{"compound": "GaSb", "system": "+1.6% biaxial strain in the (111) plane", "method": "LAK", "average volume per atom [A^3/atom]": 31.5}
{"compound": "ordered LiBeAs0.25P0.75", "space_group": "Imm2, orthorhombic", "method": "PET-MAD-S 1.6 (machine-learned potential)", "average volume per atom [A^3/atom]": 14.5}
{"compound": "ordered Cd0.75Hg0.25S", "space_group": "P-43m, cubic", "method": "rev-vdW-DF2", "average volume per atom [A^3/atom]": 26.2}
{"compound": "CaGe2O5", "space_group": "P-1", "method": "PET-OMat-S (machine-learned potential)", "average volume per atom [A^3/atom]": 11.8, "lab value": "volume 11.35 Å³/atom (diffraction)"}
{"compound": "ScRhZn4", "space_group": "F-43m", "method": "mBEEF", "average volume per atom [A^3/atom]": 14.3}
{"compound": "YAlSbAsO8", "space_group": "I-4m2", "method": "r2SCAN+D3(BJ)-ATM+SOC", "average volume per atom [A^3/atom]": 12.1}
{"compound": "ordered Mg0.25Cd0.5Zn0.25Se", "space_group": "Pm, monoclinic", "system": "at 2 GPa", "method": "optB88-vdW", "average volume per atom [A^3/atom]": 26.2}
{"compound": "KErS2", "space_group": "R-3m, rhombohedral", "method": "DFT-HSE06", "remark": "not the ground state", "average volume per atom [A^3/atom]": 25.6, "lab value": "volume 25.17 Å³/atom (296 K, diffraction)"}
{"compound": "Cu2CdHfS2Se2", "space_group": "Fmm2", "method": "DFT-HSE06", "average volume per atom [A^3/atom]": 23.1}
{"compound": "Ga2PN", "space_group": "P4/mmm", "method": "DFT-HSE06", "average volume per atom [A^3/atom]": 13.2}
{"compound": "PbGeO4", "space_group": "Pnc2, orthorhombic", "method": "PET-MAD-S 1.6 (machine-learned potential)", "average volume per atom [A^3/atom]": 11.4}
{"compound": "HfPbSe3Te", "space_group": "P3m1, trigonal", "system": "+1.6% biaxial strain in the (0001) plane", "method": "r2SCAN+D3(BJ)", "average volume per atom [A^3/atom]": 28.5}
{"compound": "ScZr3C", "space_group": "Pm-3m, cubic", "method": "DFT (LDA)", "average volume per atom [A^3/atom]": 18.7}
{"compound": "K2AlInTe4", "space_group": "I-42m", "method": "DFT-PBEsol", "average volume per atom [A^3/atom]": 32.3}
{"compound": "LuNbO4", "space_group": "Cmc2_1, orthorhombic", "method": "MACE-MPA-0 (machine-learned potential)", "average volume per atom [A^3/atom]": 13.5}
{"compound": "ordered K2.5Rb0.5Au2Br0.5Cl0.5", "space_group": "Imm2, orthorhombic", "method": "DFT-r2SCAN", "average volume per atom [A^3/atom]": 30.7}
{"compound": "Ag2CdGeS3Se", "space_group": "Cm", "method": "DFT-HSE06", "average volume per atom [A^3/atom]": 24.0}
{"compound": "ordered Ta0.8Nb0.2W", "space_group": "P4/mmm, tetragonal", "method": "HISS+SOC", "average volume per atom [A^3/atom]": 16.7}
{"compound": "SnTe", "space_group": "Pnma, orthorhombic", "system": "-3% biaxial strain in the (100) plane", "method": "r2SCAN+rVV10", "average volume per atom [A^3/atom]": 30.6, "lab value": "unstrained SnTe (Fm-3m): volume 31.11 Å³/atom (diffraction)"}
{"compound": "InGa3NP2As", "space_group": "Pmm2, orthorhombic", "method": "DFT-r2SCAN", "average volume per atom [A^3/atom]": 19.5}
{"compound": "NbMo2C2N", "space_group": "Amm2", "method": "optPBE-vdW", "average volume per atom [A^3/atom]": 10.7}
{"compound": "Ti2Sn", "space_group": "P6_3/mmc, hexagonal", "method": "DFT-r2SCAN", "average volume per atom [A^3/atom]": 18.1, "lab value": "volume 17.81 Å³/atom (diffraction)"}
{"compound": "MoCdInF6", "space_group": "P312, trigonal", "method": "PET-OMat-S (machine-learned potential)", "average volume per atom [A^3/atom]": 19.2}
{"compound": "BiSbTe2S", "space_group": "P2/m", "method": "rVV10", "average volume per atom [A^3/atom]": 32.0}
{"compound": "HfAuZn2", "space_group": "F-43m, cubic", "method": "DFT-PBEsol", "average volume per atom [A^3/atom]": 16.3}
{"compound": "La2Sc3P4As", "space_group": "Imm2, orthorhombic", "method": "DFT-HSE06", "average volume per atom [A^3/atom]": 22.7}
{"compound": "CaCuTeF", "space_group": "P4/nmm, tetragonal", "system": "-0.75% biaxial strain in the (001) plane", "method": "LAK", "average volume per atom [A^3/atom]": 19.4}
{"compound": "NbRuIrMo", "space_group": "Pmmm, orthorhombic", "method": "vdW-DF3-opt2", "average volume per atom [A^3/atom]": 15.2}
{"compound": "Cu2Al2SeS3", "space_group": "C2", "method": "DFT-HSE06", "average volume per atom [A^3/atom]": 19.4}
{"compound": "L12 TiAl3", "space_group": "Pm-3m", "system": "+1% uniaxial strain along [110]", "method": "DFT-HSE06", "average volume per atom [A^3/atom]": 15.6}
{"compound": "ordered ZnSe0.2Te0.8", "space_group": "R-3m, rhombohedral", "method": "DFT-PBEsol", "average volume per atom [A^3/atom]": 21.7}
{"compound": "ordered K0.5Na0.5CuSe", "space_group": "P-3m1, trigonal", "method": "DFT-r2SCAN", "average volume per atom [A^3/atom]": 21.9}